Computed values

TiHfPb₂O₆ (Pmm2), +1% biaxial strain in the (100) plane, other dimensions held by PBEsol => E_strain 2.006 meV/atom, average in-plane normal stress (+ tensile, − compressive) 2.752 GPa
WMoS₂Te₂ (P-6m2), +0.75% biaxial strain in the (0001) plane by PBE+D3(BJ) => E_strain 1.515 meV/atom, average in-plane normal stress (+ tensile, − compressive) 1.665 GPa
MgSr₂BaGe₂O₈ (P-3m1), -4.5% biaxial strain in the (0001) plane, other dimensions held by PBE => average in-plane normal stress (+ tensile, − compressive) -11.60 GPa
NbCrPbSrO₆ (F-43m), -2.25% biaxial strain in the (001) plane by PBE => density 7.248 g/cm^3, ⟨dNN⟩ 2.117 Å, shortest Pb nearest-neighbour distance 2.753 Å, distance from Pb to its farthest first-shell neighbor 2.809 Å, lattice strain perpendicular to the (001) planes 1.672 %
Ga₂BP₃ (Imm2) by r2SCAN+D4 => static relative permittivity 10.9
LiTaO3 (R-3c) by HSE03 => theoretical smallest direct gap 4.573 eV; vs lab value: LiTaO3 (R3c): smallest direct gap = 4.9 eV (298 K)
Hf2ZrTiO8 (P2), -0.8% uniaxial strain along [001] by HSE06 => theoretical bandgap 4.49 eV
MgLiAs (Pnma) by PET-OMAD-S (machine-learned potential) => G_Hill 32.94 GPa, Hill-averaged Young's modulus 79.62 GPa
Sc2BiAlO6 (P-6m2), at 16 GPa by PBE (remark: doubtful) => electron band mass 0.78 m0
Nb₂SrBaO₆ (P4/mmm) by PBEsol => cell parameter a 4.050 Å, c-axis length 8.097 Å, density 6.335 g/cm^3, ⟨dNN⟩ 2.183 Å, shortest Nb nearest-neighbour distance 1.994 Å, distance from Nb to its farthest first-shell neighbor 2.054 Å
Cd4HfSnO8 (P2/m), at 2.5 GPa by r2SCAN => electron band mass 0.23 m0
InTlS₃ (R3m), +2% biaxial strain in the (0001) plane by vdW-DF => cell volume per atom 26.3 Å3/atom
TiHfMg₂O₆ (I4/m) by PBEsol => theoretical bandgap 2.58 eV
ZrHf (P-6m2), +2% biaxial strain in the (0001) plane by PBEsol => lowest ω_opt(Γ) (< 0 if imaginary) 85.49 cm^-1
In₆As₃SbP₂ (P31m), -3% uniaxial strain along [0001], other dimensions held by PBE (remark: doubtful: the gap is so narrow that the bands may be crossed or inverted) => theoretical smallest direct gap 0.130 eV
Ti4AlN3 (P63/mmc), -0.8% biaxial strain in the (0001) plane by CHGNet 0.3.0 (machine-learned potential) => E_strain 1.040 meV/atom, average in-plane normal stress (+ tensile, − compressive) -1.896 GPa
Li4YTaO6 (C2), +2.4% uniaxial strain along [100] by PBEsol => electron band mass 0.83 m0
sulvanite-type TaCu₃Te₄ by PET-OMAD-S+D3(BJ) (machine-learned potential) => cell volume per atom 23.3 Å3/atom
SiGe (P21/m), +2.4% biaxial strain in the (001) plane by Tersoff (force field) => E_strain 13.80 meV/atom, average in-plane normal stress (+ tensile, − compressive) 4.176 GPa
InScN₂ (P4/mmm) by PW91 => theoretical bandgap 0.40 eV
BaSrHfTiO6 (Pmmm), -0.75% uniaxial strain along [001] by PBE => theoretical bandgap 2.32 eV
Al₄B₂N₃P₃ (P3m1) by LDA => mean density of states in a window of roughly ±0.4 eV centred on EF 0.183 states/eV per atom
GeSi₇ (P-43m), -2% uniaxial strain along [111] by Tersoff (force field) => lowest ω_opt(Γ) (< 0 if imaginary) 202.6 cm^-1
Nb₃Ta₃Br₁₆ (Cm) by rev-vdW-DF2 => formation energy from the elements -1.18 eV atom⁻¹
FeAs (P6₃/mmc) by PBEsol (remark: not the ground state) => density 8.045 g/cm^3, ⟨dNN⟩ 2.399 Å, cell parameter a 3.587 Å, c-axis length 4.845 Å, ⟨d⟩ from the As site to its 6 NNs 2.399 Å; vs lab value: FeAs (Pnma): density = 7.85 g/cm³ (300 K)
hexagonal CdSe by r2SCAN => cell volume per atom 28.9 Å3/atom; vs lab value: volume = 28.05 Å³/atom (diffraction)
NiCo₂Fe (P-6m2) by PBEsol => mean density of states in a window of roughly ±0.2 eV centred on EF 1.166 states/eV per atom, average band velocity magnitude at EF 2.468 10⁵ m/s, spin polarisation near the Fermi level -52.01 %, largest atomic spin magnetic moment 2.137 μB, direction-averaged Drude plasma frequency 5.451 eV, basal-plane Drude plasma energy ħω_p 5.659 eV
HgZn₅Te₆ (P3m1) by LDA => electron band mass 0.06 m0
MgZn2O3 (P3m1), at 8 GPa by PBEsol => electron band mass 0.22 m0
PtZrSi (P4₂/mmc) by LDA (remark: doubtful: it includes the strain energy of another functional's geometry) => energy per atom referenced to the F-43m atomic arrangement 447.1 meV/atom
HfTiO4 (I-4m2), -1.2% biaxial strain in the (001) plane by GW (G₀W₀@PBE) => theoretical smallest direct gap 4.361 eV
TiTaW2Mo4 (R-3m), -0.5% biaxial strain in the (0001) plane by EAM (force field) => E_strain 1.105 meV/atom, average in-plane normal stress (+ tensile, − compressive) -2.158 GPa